Simulation summary

Compound & Space group & Case & experiment & Theory & Remark & Result \\
\hline
jadarite LiNaHSiB$_{3}$O$_{8}$ & - & - & - & HSEsol & - & C33 131 GPa; C44 35.1 GPa; C66 30.4 GPa \\
TbPO$_{4}$ & No. 141 & - & static permittivity = 8.5 (ceramic, microwave frequency) & DFT-LDA & - & static k value 8 \\
rock-salt LiBr & No. 225 & - & formation enthalpy = -83.9 kcal/mol, or -1.82 eV/atom (NaCl type, 298 K) & MS2 & - & formation energy from the elements -1.6 eV per atom \\
PbCl2-type ThS$_{2}$ & - & - & volume = 22.25 Å³/atom (diffraction) & r2SCAN-L & - & volume 23 Å³ per atom \\
sulvanite Cu3NbSe4 & P-43m & on the r2SCAN structure & optical gap = 2.17 eV (from a Tauc plot for direct transitions, at an unstated temperature, by diffuse reflectance, on a powder) & DD-RSH-CAM with spin-orbit coupling & - & calculated energy gap 2.6 eV \\
PrAlO3 & R-3c & - & a = 5.334, c = 12.97 Å (rhombohedral, hexagonal cell) & optB88-vdW & - & cell parameter a 5.381 angstrom; unit-cell edge length c 13.040 angstrom \\
AgCs$_{2}$F$_{4}$ & No. 64 & - & AgCs2F4 (I4/mmm): volume = 21.27 Å³/atom (diffraction) & r2SCANh & - & volume 21 Å³ per atom \\
HgCl$_{2}$ & No. 62 & - & volume = 27.37 Å³/atom (diffraction) & HSE06+D3 & - & volume 27 Å³ per atom \\
MnNi & P4/mmm & - & - & vdW-DF2 & in its own antiferromagnetic order & magnetic moment 0.0 μB/atom \\
NbKO$_{3}$ & No. 221 & - & NbKO3 (perovskite, Amm2): bulk modulus = 138 GPa & B3LYP & - & incompressibility 190 GPa \\
L12 Pd$_{3}$Lu & - & - & a = 4.036 Å (diffraction) & BLYP & - & cell parameter a 4.164 angstrom \\
kesterite Cu2ZnGeS4 & I-4 & on the r2SCAN structure & band gap = 2.07 eV (300 K, optical transmission) & mBJ & - & calculated energy gap 1.4 eV \\